DFT results

LiBi2InTe4 (R-3m)
functional: r2SCAN+rVV10
remark: without LO-TO splitting
highest phonon wavenumber at q = 0 (without LO–TO splitting): 204 1/cm

monoclinic MgNbC2O5 (C2/m, #12)
functional: r2SCAN+rVV10
remark: without LO-TO splitting
highest phonon wavenumber at q = 0 (without LO–TO splitting): 1854 1/cm

grumiplucite (Bi2HgS4) (C2/m)
functional: r2SCAN+rVV10
remark: without LO-TO splitting
highest phonon wavenumber at q = 0 (without LO–TO splitting): 349 1/cm

Ge3Br4Cl2 (P-1)
functional: r2SCAN+rVV10
remark: without LO-TO splitting
highest phonon wavenumber at q = 0 (without LO–TO splitting): 253 1/cm

orthorhombic BaSnS3 (Pnma, #62)
functional: r2SCAN
remark: without LO-TO splitting
highest phonon wavenumber at q = 0 (without LO–TO splitting): 331 1/cm

monoclinic CaMg2Ga2N4 (Cm, #8)
functional: r2SCAN
remark: without LO-TO splitting
highest phonon wavenumber at q = 0 (without LO–TO splitting): 750 1/cm

CrMn2P12 (C2/c)
functional: r2SCAN
remark: without LO-TO splitting
highest phonon wavenumber at q = 0 (without LO–TO splitting): 531 1/cm

trigonal potassium hexafluorogermanate
functional: r2SCAN+rVV10
remark: without LO-TO splitting
highest phonon wavenumber at q = 0 (without LO–TO splitting): 617 1/cm
experimental value: highest zone-centre phonon 630 cm⁻¹ (powder, Raman)

Na4P2O7 (P212121)
functional: r2SCAN
remark: without LO-TO splitting
highest phonon wavenumber at q = 0 (without LO–TO splitting): 1201 1/cm

cubic Tl2ZrTeO6 (Fm-3m, #225)
functional: r2SCAN
remark: without LO-TO splitting
highest phonon wavenumber at q = 0 (without LO–TO splitting): 764 1/cm

orthorhombic Ba2HfTiO6 (Amm2, #38)
functional: r2SCAN
remark: without LO-TO splitting
highest phonon wavenumber at q = 0 (without LO–TO splitting): 715 1/cm

rhombohedral Cu3VTe3Se (R3m, #160)
functional: r2SCAN
remark: without LO-TO splitting
highest phonon wavenumber at q = 0 (without LO–TO splitting): 329 1/cm

monoclinic Ac2MgThO6 (P21/c, #14)
functional: r2SCAN
remark: without LO-TO splitting
highest phonon wavenumber at q = 0 (without LO–TO splitting): 610 1/cm

NaBeF3 (C2221)
functional: r2SCAN+rVV10
remark: without LO-TO splitting
highest phonon wavenumber at q = 0 (without LO–TO splitting): 968 1/cm

rhombohedral La2MgZrO6 (R-3, #148)
functional: r2SCAN
remark: without LO-TO splitting
highest phonon wavenumber at q = 0 (without LO–TO splitting): 704 1/cm

B-type holmium oxide
functional: r2SCAN
remark: without LO-TO splitting
highest phonon wavenumber at q = 0 (without LO–TO splitting): 630 1/cm
experimental value: Ho2O3 (Ia-3): highest zone-centre phonon 590 cm⁻¹ (powder, Raman)

monoclinic RbTi2F9 (C2/c, #15)
functional: r2SCAN
remark: without LO-TO splitting
highest phonon wavenumber at q = 0 (without LO–TO splitting): 741 1/cm

cubic CaLa2O4 (Fd-3m, #227)
functional: r2SCAN
remark: without LO-TO splitting
highest phonon wavenumber at q = 0 (without LO–TO splitting): 486 1/cm

monoclinic K2MoO3Se (C2/m, #12)
functional: r2SCAN+rVV10
remark: without LO-TO splitting
highest phonon wavenumber at q = 0 (without LO–TO splitting): 903 1/cm

tetragonal BaBr2Cl4 (I422, #97)
functional: r2SCAN
remark: without LO-TO splitting
highest phonon wavenumber at q = 0 (without LO–TO splitting): 266 1/cm

orthorhombic CsNaCuI3 (Cmcm, #63)
functional: r2SCAN+rVV10
remark: without LO-TO splitting
highest phonon wavenumber at q = 0 (without LO–TO splitting): 186 1/cm

rhombohedral Rb2Th2P3F (R-3m, #166)
functional: r2SCAN
remark: without LO-TO splitting
highest phonon wavenumber at q = 0 (without LO–TO splitting): 283 1/cm

rhombohedral BiAsTe2Se (R3m, #160)
functional: r2SCAN+rVV10
remark: without LO-TO splitting
highest phonon wavenumber at q = 0 (without LO–TO splitting): 195 1/cm

triclinic Ba7B16O31 (P1, #1)
functional: r2SCAN
remark: without LO-TO splitting
highest phonon wavenumber at q = 0 (without LO–TO splitting): 1576 1/cm